Calculated properties

Crystal  Space group  System  Functional  Remark  Result  experimental value
WTe2  -  isolated sheet, uniaxial strain of +3% parallel to the shortest primitive vector  SCAN  -  ionization potential 4.87 eV  -
trirutile MgTa2O6  -  12 GPa  DFT-PBEsol  -  hole mass (harmonic mean over directions) 1.824 m_e  -
ZnN4H8Br2  C2/m  biaxially strained by +1% in the (001) plane  DFT-r2SCAN  -  energy relative to the unstrained cell 0.186 meV/atom; mean in-plane stress, positive in tension 0.482 GPa  -
altaite (PbTe)  -  -  DFT (LDA)  doubtful  static dielectric constant 192.7  static permittivity = 412 (rock salt, 300 K)
SrCaPI  Pmm2  3 GPa  PBE+D3(BJ)  -  volume 37.3 Å³/atom  -
CaCu5-type YCu5  -  -  DFT-PBE  -  density of states at the Fermi level 0.551 states/eV per atom  -
In3Ni2  P-3m1  -  DFT-PBE  -  density 8.393 g/cm³; mean distance to the nearest neighbour 2.656 Å; lattice constant a 4.438 Å; lattice constant c 5.357 Å; mean distance from the In site to its first shell of neighbours 2.882 Å  a = 4.39, c = 5.3 Å (δ', D5_13)
GdFePt  Imma  -  DFT-PBE  -  lattice constant a 5.087 Å; lattice constant b 5.571 Å; lattice constant c 7.588 Å; density 12.61 g/cm³; mean distance to the nearest neighbour 2.753 Å  -
Ga3AlSb4  P3m1  -  DFT-PBEsol  -  lowest optical phonon at the zone centre (negative if imaginary) 36.77 cm⁻¹  -
Cs2CdSe2O6  R-3m  -  PBE+D3(BJ)  doubtful: it includes the strain energy of another functional's geometry  formation energy -1.28 eV/atom  -
Pb5CdTe6  C2/m  +2% uniaxial strain along [100]  GFN1-xTB (tight binding)  -  energy relative to the unstrained cell 1.778 meV/atom; uniaxial stress, positive in tension 0.901 GPa  -
AuO2  Cmcm  +1.5% biaxial strain in the (001) plane  PBE+D3(BJ)  -  density of states within about 0.2 eV of the Fermi level 0.777 states/eV per atom; energy relative to the unstrained cell 3.149 meV/atom; mean in-plane stress, positive in tension 2.743 GPa  -
rock salt ZrN  -  uniaxial [001] strain of +2%  DFT-PBEsol  -  density 7.312 g/cm³; mean distance to the nearest neighbour 2.269 Å; shortest distance from Zr to its first shell of neighbours 2.269 Å; longest distance from Zr to its first shell of neighbours 2.321 Å; mean transverse strain -0.311 %  unstrained ZrN (NaCl type, Fm-3m): density = 7.349 g/cm³ (X-ray density)
B2 CoGa  -  uniaxial [111] strain of +0.8%  WC  -  density of states within about 0.2 eV of the Fermi level 0.634 states/eV per atom; mean Fermi velocity 2.498 10⁵ m/s  -
Bi  P4/nmm  2 GPa  optB88-vdW  doubtful  mean Fermi velocity 13.21 10⁵ m/s  -
Ba2ScTaO6  Pmm2  uniaxial [100] strain of -1.5%  DFT-PBE  doubtful  hole mass (harmonic mean over directions) 1.700 m_e  -
In3GaBi4  P-43m  -  DFT-PBEsol  -  density 7.138 g/cm³; mean distance to the nearest neighbour 2.820 Å; lattice constant a 6.625 Å; mean distance from the Bi site to its 4 nearest neighbours 2.870 Å  -
CoFe2O4  Fd-3m  +1.5% biaxial strain parallel to (001), zero out-of-plane strain  DFT-PBEsol  -  mean distance to the nearest neighbour 1.918 Å; shortest distance from Co to its first shell of neighbours 1.912 Å; longest distance from Co to its first shell of neighbours 1.912 Å  -
V2B3  Cmcm  -  DFT-PBE  -  density of states within about 0.2 eV of the Fermi level 0.405 states/eV per atom  -
α-Si3N4  -  biaxially strained by -1% in the (0001) plane  HSE06@PBE  -  calculated smallest direct gap 6.391 eV  unstrained Si3N4 (P31c): optical gap = 5.6 eV (powder, diffuse reflectance edge)
L10 NiCu  -  uniaxial [110] strain of +1%  rSCAN  -  mean Fermi velocity 3.249 10⁵ m/s  -
K4HI3  P4/mmm  -  DFT-PBEsol  -  formation energy -1.21 eV/atom  -
RuFeCSe  -  isolated sheet, in the unit cell of RuFeCTe  DFT-PBE  -  work function 4.75 eV  -
GeBiSbSe4  Cm  -  PBE0@PBE  -  calculated smallest direct gap 0.749 eV  -